{"formula": "Al3As2Sb", "sg": "P3m1", "xc": "DFT-LDA", "formation energy per atom [eV per atom]": -0.33}
{"formula": "ordered W0.5Mo0.5S2", "sg": "P-3m1", "xc": "HSE", "computed band-gap energy [eV]": 1.35, "experiment": "W0.5Mo0.5S2 (alloy, P63/mmc): band gap = 1.4 eV (photoluminescence at ambient conditions)"}
{"formula": "orthorhombic barium metaplumbate", "case": "-1% uniaxial strain along [100]", "xc": "GGA-PBE", "volume per atom [Å³ per atom]": 16.3, "experiment": "unstrained BaPbO3 (Imma): volume = 15.44 Å³/atom (diffraction)"}
{"formula": "Br4LiSb", "case": "sheet", "xc": "DFT-LDA", "ionization potential (IP) [eV]": 6.77}